Compound & Space group & Theory & Result & lab value \\
\hline
trivanadium pentoxide & P$\bar{1}$ & r²SCAN+U shifted to the HSE06 gap & index of refraction at 589 nm along a principal axis tilted 22° from b 3.02; n (λ = 589 nm, E at 29° to c) 3.13; RI at 589 nm (vibration direction 57° from a) 3.74 & - \\
Ba16Nb5N19 & P-1 & r²SCAN & mean atomic volume 21.2 Å^3/atom & volume 20.94 Å³/atom (diffraction) \\
Nb$_{12}$RuSn$_{3}$ & Pmmm & r²SCAN & D(E$_{F}$) 0.78 per eV per atom & - \\
C16H10ClN3O2Zn & P21/m & r²SCAN+rVV10 & band gap pressure coefficient -108 meV/GPa; theoretical band gap volume deformation potential 2.01 eV; theoretical volume deformation potential of the minimum direct band gap 1.70 eV; bulk modulus −V(∂P/∂V) 18.6 GPa & - \\
orthorhombic AuTeY$_2$ & Cmcm & r²SCAN+rVV10 & Te 5p electron count per atom (filled states) 4.6; barycentre of the filled part of the Te 5p band referenced to the Fermi energy -4.10 eV & - \\
Ga$_{2}$V$_{2}$O$_{7}$ & C2/c & r²SCAN+U & bulk modulus divided by modulus of rigidity 2.51; P-wave velocity V$_{P}$ 6.70 km s⁻¹; v$_{t}$ 3.42 km s⁻¹; Debye-averaged speed of sound 3.83 km s⁻¹; Debye temperature 499 K; minimum lattice thermal conductivity κ$_{min}$ 1.4 W/m-K & - \\
rubidium hydrogen selenate & P2$_{1}$2$_{1}$2$_{1}$ & r²SCAN & average Bader charge of Rb 0.91 e; average Bader charge of H 0.66 e; average Bader charge of Se 2.93 e; average Bader charge of O -1.12 e & - \\
Cs$_{2}$SiP$_{2}$ & Ibam & r²SCAN+rVV10 & m$_{h}$* (∥ c) 0.45 m_0; hole mass along the b-axis 1.4 m_0; hole effective mass along [100] 1.9 m_0 & - \\
SrAl2O(BO3)2 & R32 & r²SCAN & absolute value of the nuclear quadrupole coupling constant of aluminum 10.7 MHz; highest nuclear quadrupole resonance frequency of aluminum 3.22 MHz; principal EFG component V$_{zz}$ at the B site 2.72 ×10²¹ V/m²; B quadrupolar asymmetry parameter η$_{Q}$ 0.00; absolute value of the nuclear quadrupole coupling constant of boron 2.67 MHz; highest nuclear quadrupole resonance frequency of boron 1.34 MHz & - \\
RbPaPuO$_{6}$ & Imma & r²SCAN shifted to the HSE06 gap & refractive index along the a axis at 589 nm 2.23; RI at 589 nm (along b) 2.07; refractive index along the c axis at 589 nm 2.13 & - \\
CoNi$_{5}$Zn$_{4}$ & P4/mmm & r²SCAN + spin-orbit coupling & spin magnetization μ₀M 0.29 T & - \\
Cs$_{6}$UO$_{6}$ & R$\bar{3}$ & r²SCAN+rVV10 & energy above hull (E$_{hull}$) 0.0 meV/atom; cohesive energy 4.35 eV per atom; D$_{calc}$ 5.97 g/cm3; E$_{form}$ (SOC) -2.236 eV per atom & - \\
SrInF5 & C2/c & r²SCAN & mean atomic volume 12.7 Å^3/atom & - \\
Ba$_{2}$TeSe$_{3}$ & Immm & r²SCAN+rVV10 & K$_{0}$ 40 GPa & - \\
MnAl$_{2}$I$_{6}$Cl$_{2}$ & C2/m & r²SCAN+U+rVV10 shifted to the HSE06 gap & lowest photon energy with direct absorption coefficient α$_{dir}$ ≥ 1 μm⁻¹ 4.23 eV; theoretical absorption threshold measured from the band-gap energy 0.33 eV; lowest photon energy with direct absorption coefficient α$_{dir}$ ≥ 10 μm⁻¹ 4.74 eV; direct optical absorption coefficient α at λ = 589 nm 0.00 per μm; ideal solar cell efficiency for a 0.5 μm thick absorber with direct absorption only 0.0 % & - \\
C9H11ClN2O & P-1 & r²SCAN+rVV10 & C$_{45}$ -1.6 GPa; C$_{46}$ 0.6 GPa; C$_{56}$ -1.0 GPa & - \\